Calculated properties

With rev-vdW-DF2, we obtain for hexagonal BN (+1.2% biaxial strain in the (0001) plane) a lowest optical phonon at the zone centre (negative if imaginary) of 52.65 cm⁻¹.
With DFT (r2SCAN), we obtain for Na$_{2}$LiGaI$_{4}$ (#139) a mean electronic relative permittivity of 4.497, a long-wavelength refractive index (mean over directions) of 2.121 and a birefringence (extraordinary less ordinary index) of -0.172.
With LAK, we obtain for In3AlN3Sb (P3m1) a density of states within about 0.2 eV of the Fermi level of 0.103 states/eV per atom.
With PET-MAD-S 1.6+D3(BJ) (machine-learned potential), we obtain for CaAlSbO (#186) a bulk modulus of 62 GPa.
Calculations on Sn2Si2CGe3 (Amm2) (-1.5% uniaxial strain along [001]) with v2-sregTM yield a calculated band gap of 0.00 eV.
With DFT-PBEsol, we obtain for YScO4 (Cm) (at 6 GPa) a lowest optical phonon at the zone centre (negative if imaginary) of 168.3 cm⁻¹.
With DFT-PBEsol, we obtain for Ca$_{2}$PdAuP$_{2}$ (#187) a resistivity at 300 K of 15.9 μΩ cm.
Calculations on Ta2Ge (I4/mmm) with DFT (r2SCAN) (remark: without LO-TO splitting) yield a top optical phonon of 196 cm⁻¹.
Calculations on La2N (P-3m1) with DFT-PBEsol (remark: without LO-TO splitting) yield a top optical phonon of 352 cm⁻¹.
Calculations on SrCdO2 (P4/mmm) with SevenNet-l3i5 (machine-learned potential) yield an energy of formation of -1.76 eV per atom.
With rev-vdW-DF2, we obtain for Zr$_{2}$AuAg (#65) (remark: doubtful: it includes the strain energy of another functional's geometry) an energy of formation of -0.30 eV per atom.
With SevenNet-l3i5 (machine-learned potential), we obtain for Cs$_{2}$AuF (#166) (remark: without LO-TO splitting) a top optical phonon of 83 cm⁻¹.
Calculations on La$_{2}$AsO$_{2}$ (#139) with SevenNet-l3i5 (machine-learned potential) yield a volume of 21.1 Å³ per atom.
Calculations on CsRb$_{2}$ScP$_{2}$O$_{8}$ (#164) with DFT (r2SCAN) yield a mean electron mass of 1.38 electron masses.
Calculations on cubic CaSiO$_{3}$ perovskite (+3% biaxial strain in the (110) plane) with DFT-PBEsol yield a lowest optical phonon at the zone centre (negative if imaginary) of 155.6 cm⁻¹, a mean electronic relative permittivity of 3.894 and a long-wavelength refractive index (mean over directions) of 1.973. Experiment gives unstrained CaSiO3 (phase not stated) a refractive index of 1.62.
Calculations on CdGa$_{2}$Se$_{4}$ (#111) (on the lattice of MgGa2Se4) with hybrid DFT (HSE06) yield a lowest optical phonon at the zone centre (negative if imaginary) of 60.54 cm⁻¹.
Calculations on BaSrCu$_{3}$O$_{5}$ (#38) with DFT-PBEsol yield an energy of formation of -1.49 eV per atom.
With HSE12s, we obtain for Fe$_{3}$InSn$_{2}$ (#191) (remark: not the ground state; doubtful) a lowest optical phonon at the zone centre (negative if imaginary) of 52.20 cm⁻¹.
With HSE06+BSE, we obtain for Sr$_{2}$ZnO$_{2}$I$_{2}$ (#12) a refractive index at 589 nm with excitons of 2.248.
Calculations on SiCN$_{2}$ (#31) (+3% biaxial strain in the (001) plane, other dimensions held) with DFT (r2SCAN) yield a lowest optical phonon at the zone centre (negative if imaginary) of 120.6 cm⁻¹, a mean electronic relative permittivity of 5.243 and a long-wavelength refractive index (mean over directions) of 2.290.
With PBEsol+U, we obtain for CaZn$_{3}$Te$_{4}$ (#6) a calculated band gap of 1.05 eV.
With hybrid DFT (HSE06), we obtain for AgHg2AlS4 (I-42m) (remark: doubtful) a hole mass (harmonic mean over directions) of 0.711 m_e.
Calculations on Ca3SnSe4 (P4/mmm) with DFT (r2SCAN) yield a calculated band gap of 0.56 eV.
Calculations on GeSi6C (P3m1) with hybrid DFT (HSE06) yield a lowest optical phonon at the zone centre (negative if imaginary) of 67.81 cm⁻¹.
Calculations on Ti4AlC2As (P-6m2) with hybrid DFT (HSE06) (remark: doubtful: it includes the strain energy of another functional's geometry) yield an energy of formation of -0.93 eV per atom.
With r2SCAN+rVV10, we obtain for Fe$_{2}$CoGe (#123) (+0.5% biaxial strain in the (100) plane) a volume of 12.1 Å³ per atom.
Calculations on In3Ga2As5 (R3m) (-1.5% biaxial strain in the (0001) plane) with DFT-PBEsol (remark: without LO-TO splitting) yield a top optical phonon of 259 cm⁻¹. When unstrained In0.6Ga0.4As (alloy, F-43m) is measured, the highest zone-centre phonon is 255 cm⁻¹ (far-infrared reflectivity).
With DFT (r2SCAN), we obtain for Mg$_{3}$Zn$_{3}$S$_{2}$TeSe$_{3}$ (#8) a mean electronic relative permittivity of 5.223 and a long-wavelength refractive index (mean over directions) of 2.285.
Calculations on Cu$_{2}$SiO$_{4}$ (#122) (+1.6% biaxial strain in the (001) plane) with PBEsol+DMFT yield a largest lasting moment of a d shell in the paramagnet of 0.956 μB and a largest instantaneous moment of a d shell of 0.981 μB.
Calculations on Ta4NiPd5 (Cmmm) with DFT (r2SCAN) yield a calculated band gap of 0.00 eV.
Calculations on ordered Rb$_{0.5}$Cs$_{2.5}$P (#156) with PET-OMat-S (machine-learned potential) yield a bulk modulus of 10 GPa.
Calculations on Cs$_{2}$HgClBr$_{3}$ (#71) (-1% biaxial strain in the (100) plane) with DD-r2SCANH yield a calculated smallest direct gap of 4.365 eV.